{"formula": "B2 N1 P1", "sg": "R3m, #160", "case": "(0001) plane strained biaxially by +0.75%", "xc": "GFN1-xTB (tight binding)", "strain energy per atom [meV atom⁻¹]": 1.427, "mean in-plane normal stress in the tension-positive convention [GPa]": 3.363}
{"formula": "Al1 Ga4 P5", "sg": "R3m, #160", "case": "sheared by +4.5% between the [11-20] and [1-100] axes", "xc": "PBEsol", "directional harmonic mean hole mass ⟨1/mh*⟩⁻¹ [m_e]": 0.236, "strain energy per atom [meV atom⁻¹]": 7.156, "τ [GPa]": 2.520}
{"formula": "Co3 Pd1 Si4", "sg": "R3, #146", "case": "(10-10) in-plane biaxial strain of +2%, no out-of-plane cell relaxation", "xc": "r2SCAN", "DOS near EF (about ±0.2 eV) [states/eV per atom]": 0.425}
{"formula": "CdZn3S2Te2", "sg": "Cmm2", "case": "+0.5% uniaxial strain along [001]", "xc": "PBE", "average volume per atom [Å3/atom]": 26}
{"formula": "cubic BaTiO3", "case": "external pressure of 3 GPa", "xc": "PBE", "shear modulus (VRH average) [GPa]": 112.4, "VRH Young's modulus [GPa]": 277.8, "elastic stiffness c11 [GPa]": 303.5, "elastic stiffness c12 [GPa]": 110.9, "elastic stiffness c44 [GPa]": 124.6, "experiment": "BaTiO3 (P4mm) at ambient pressure: shear modulus 38 GPa (ceramic, 298 K, about 99% dense, ultrasonic); BaTiO3 (cubic, Pm-3m) at ambient pressure: Young's modulus 120 GPa (ceramic, above Tc), C11 214 GPa, C12 140 GPa, C44 119 GPa"}
{"formula": "C4 Hf1 Zr3", "sg": "C2/m, #12", "case": "(010) plane strained biaxially by -1.5%", "xc": "PBE", "average volume per atom [Å3/atom]": 13}
{"formula": "As1 Cl1 Ti1", "sg": "P3m1, #156", "case": "(0001) in-plane biaxial strain of +1%, no out-of-plane cell relaxation", "xc": "LDA", "remark": "without LO-TO splitting", "ω_max(Γ) [cm-1]": 326}
{"formula": "B1 La1 Lu3", "sg": "Pm-3m, #221", "xc": "r2SCAN", "DOS near EF (about ±0.2 eV) [states/eV per atom]": 1.173}
{"formula": "zinc-blende ZnO", "xc": "PET-OMat-S (machine-learned potential)", "average volume per atom [Å3/atom]": 12, "experiment": "ZnO (P63mc): volume 11.90 Å³/atom (293 K, diffraction)"}
{"formula": "In2 N1 Se1", "sg": "R-3m, #166", "case": "fixed In2NTe cell", "xc": "PBE+rVV10L", "DOS near EF (about ±0.2 eV) [states/eV per atom]": 0.286, "average Fermi velocity [10⁵ m/s]": 8.477}
{"formula": "In2 N7 Sc5", "sg": "R-3m, #166", "xc": "r2SCAN", "electron band mass [m_e]": 0.53}
{"formula": "C2 Na2 Pd1", "sg": "P-3m1, #164", "case": "(0001) plane strained biaxially by -2%", "xc": "PBE", "electron band mass [m_e]": 0.23}
{"formula": "Mo1 S6 Te2 W3", "sg": "Pm, #6", "xc": "PET-OMAD-S+D3(BJ) (machine-learned potential)", "average volume per atom [Å3/atom]": 18}
{"formula": "Al2 Ga3 In1 P6", "sg": "R3, #146", "case": "+1% [1-100] uniaxial strain", "xc": "PET-MAD-S 1.6+D3(BJ) (machine-learned potential)", "average volume per atom [Å3/atom]": 21}
{"formula": "Cu1 Mn1 O2", "sg": "P-1, #2", "xc": "PBE", "largest single-site spin moment (m_max) [Bohr magnetons]": 3.551, "experiment": "ordered moment 3.03 μB (triclinic low-temperature crednerite (C-1 setting), for Mn, 4 K, neutron powder diffraction)"}
{"formula": "B1 N1", "sg": "F-43m, #216", "xc": "HSE06@PBE", "theoretical energy gap [eV]": 5.9, "experiment": "band gap 6.5 eV (cubic)"}